DFT results

| Crystal | Symmetry | System | Functional | Average volume per atom [Å3/atom] | measured |
|---|---|---|---|---|---|
| Hf₃Pt₃Ge₂C | I4̄m2, #119 | - | hybrid DFT (HSE06) | 18.2 | - |
| TiNi₂ | Cmcm, #63 | - | SevenNet-0 (machine-learned potential) | 12.3 | - |
| PbMnBr₂I₂ | C2/m, #12 | - | MACE-MPA-0+D3(BJ) (machine-learned potential) | 34.4 | - |
| RbAlGeBr₆ | P312, #149 | - | DFT (PBEsol) | 34.4 | - |
| Rb₂NaTa₃O₉ | P3̄m1, #164 | - | r2SCAN-L | 12.9 | - |
| Ta5Rh | P4/mmm | -2% biaxial strain in the (001) plane | SCAN+rVV10 | 16.5 | - |
| LiNi₂P₂ | I4/mmm, #139 | under biaxial strain of +4.5% in the (001) plane | optB88-vdW | 13.9 | unstrained LiNi2P2 (I4/mmm): volume 13.04 Å³/atom (diffraction) |
| GeF₄ | I4̄3m, #217 | at a pressure of 3 GPa | HSE06+D3 | 13.6 | GeF4 (I-43m) at ambient pressure: volume 16.50 Å³/atom (diffraction) |